compound	symmetry	experimental value	functional	remark	mean atomic volume [Å³ per atom]
monoclinic arsenic selenide (As2Se3)	C2/m, #12	volume = 23.13 Å³/atom (diffraction)	DFT (LDA)	-	22.2
orthorhombic B3CoMo3	Cmcm, #63	-	DFT-r2SCAN	-	10.2
PbGeSe2	P21/m	-	rVV10	-	27.9
trigonal Al2C3N3Ti8	P3m1, #156	-	PET-OMAD-S (machine-learned potential)	-	11.4
NaTi2O4	Fd-3m	NaTi2O4 (Pnma): volume = 10.51 Å³/atom (diffraction)	DFT-PBEsol	-	11.4
monoclinic Al3Ga2InSb6	C2, #5	-	DFT-PBE	-	31.1
3C-silicon carbide	F-43m, #216	volume = 10.35 Å³/atom (diffraction)	DFT-PBEsol	-	10.4
tetragonal AsCrFe	P4/nmm, #129	-	SevenNet-0 (machine-learned potential)	doubtful: it relaxed to a cell whose proportions differ from the given one's by over 8%	13.3
tetragonal thorium oxysulfide (ThOS)	P4/nmm, #129	volume = 17.66 Å³/atom (diffraction)	DFT-PBEsol	-	17.3
cubic C6GePb8Sn	F-43m, #216	-	DFT-PBE	-	23.4
Y3TaO7	Cmcm	Y3TaO7 (C2221): volume = 13.17 Å³/atom (diffraction)	MACE-MPA-0+D3(BJ) (machine-learned potential)	-	13.3
tetragonal CHf2N	P4/mmm, #123	-	PET-OMAD-S (machine-learned potential)	-	11.8
brucite-type FeH2O2	-	FeH2O2 (Cmcm): volume = 7.45 Å³/atom (diffraction)	r2SCAN+rVV10	-	8.0
hexagonal titania (TiO2)	P6_222, #180	TiO2 (P42/mnm): volume = 10.41 Å³/atom (diffraction)	rigid-ion Morse (force field)	-	19.2
rhombohedral magnesium metasilicate (MgSiO3)	R32, #155	MgSiO3 (Pbca): volume = 10.39 Å³/atom (diffraction)	DFT-PBE	-	8.9
orthorhombic BCCuRu	Amm2, #38	-	DFT-PBEsol	-	9.0
tetragonal Al3IrNiRh	P4mm, #99	-	DFT-PBE	-	13.1
trigonal Cu2SeTe	P3m1, #156	-	MACE-MPA-0 (machine-learned potential)	-	22.7
La2Sb	I4/mmm	volume = 32.32 Å³/atom (diffraction)	PET-MAD-S 1.6 (machine-learned potential)	-	32.8
monoclinic AsCrP	C2/m, #12	-	DFT-PBEsol	-	13.4
Na2LiSc3N3Cl3	Cm	-	DFT-PBEsol	-	15.3
tetragonal tantalum phosphide (TaP)	I4_1md, #109	-	DFT (LDA)	-	15.2
trigonal CNNb2	P3m1, #156	-	DFT-PBEsol	-	13.3
orthorhombic Hf2O8TiZr	Cmm2, #35	-	SevenNet-0 (machine-learned potential)	-	12.4